Calculated properties

Task: estimate the HSE06 result for orthorhombic BaFeF<sub>4</sub> [Cmc2<sub>1</sub>, no. 36] (on the r2SCAN+D3 structure) (remark: on the structure from r²SCAN+D3, of the electrons alone, at long wavelengths).
Answer: refractive index (RI) 1.54 and birefringence Δn 0.0368

Task: estimate the GGA-PBEsol result for cubic Pd<sub>2</sub>HfIn [Fm-3m, no. 225].
Answer: lattice constant a 6.501 Å
Measurements on it find a = 6.534 Å (polycrystal, powder X-ray diffraction).

Task: estimate the revPBE+D3 result for defect chalcopyrite cadmium gallium sulfide [I-4, no. 82].
Answer: lattice constant a 5.488 Å and c-axis lattice parameter 10.140 Å
In the lab, it shows a = 5.577, c = 10.08 Å (defect chalcopyrite, 298 K).

Task: estimate the rVV10 result for rock salt lithium chloride.
Answer: shear modulus (isotropic average) 22.8 GPa, orientation-averaged Young's modulus 56.6 GPa, ν<sub>iso</sub> 0.240, elastic modulus C<sub>11</sub> 61.2 GPa, elastic modulus C<sub>12</sub> 23.8 GPa and elastic modulus C<sub>13</sub> 23.8 GPa
As measured, it has a shear modulus of 19.23 GPa (rock salt, 295 K, Hill average of single-crystal constants, ultrasonic pulse), a Young's modulus of 47.97 GPa (NaCl structure, polycrystal, 298 K, Voigt-Reuss-Hill average of single-crystal constants, from single-crystal elastic constants), a Poisson's ratio of 0.245 (298 K), a C11 of 49.4 GPa (300 K) and a C12 of 22.23 GPa (NaCl type, single crystal, 299 K).

Q: What does HISS give for SrZrO3 [Pnma] (on the r2SCAN structure)?
A: The theoretical smallest direct band-gap energy E<sub>g</sub>,dir is 6.20 eV.

Q: What does r2SCAN, Reuss's bound at 300 K give for beta-gallium sesquioxide [C2/m, no. 12]?
A: The bulk elastic modulus is 176 GPa.
In the lab, Ga2O3 (C2/m) shows a bulk modulus of 185 GPa (β, 298 K, Voigt average of measured single-crystal stiffnesses).

Q: What does PBE0 give for NaCl-type sodium bromide?
A: The bulk elastic modulus is 20 GPa.
Measurements on it find a bulk modulus of 20.3 GPa (piston volume).

Task: estimate the r²SCAN result for yttrium iron garnet (Y<sub>3</sub>Fe<sub>5</sub>O<sub>12</sub>).
Answer: total magnetic moment per atom 0.2 μB per atom
As measured, it has a saturation moment per atom of 0.251 μB (garnet, 0 K).

Task: estimate the HSE06 result for cubic dicesium tin hexaiodide (Cs<sub>2</sub>SnI<sub>6</sub>) [Fm-3m, no. 225] (on the r2SCAN+rVV10 structure).
Answer: theoretical bandgap energy 0.8 eV

Q: What does PBE+U give for rhombohedral cobalt titanium trioxide (CoTiO<sub>3</sub>) [R-3, no. 148]?
A: The volume is 11 Å³/atom.
When it is measured, the volume is 10.31 Å³/atom (diffraction).

Q: What does BLYP give for β-dipotassium chromate (remark: it relaxed far from the starting structure)?
A: The volume is 19 Å³/atom.
When it is measured, the volume is 16.84 Å³/atom (diffraction).

Q: What does LC-ωPBE give for tetragonal InPS<sub>4</sub> [I-4, no. 82] (on the r2SCAN structure)?
A: The theoretical smallest direct band-gap energy E<sub>g</sub>,dir is 8.77 eV.
When it is measured, the band gap is 3.44 eV.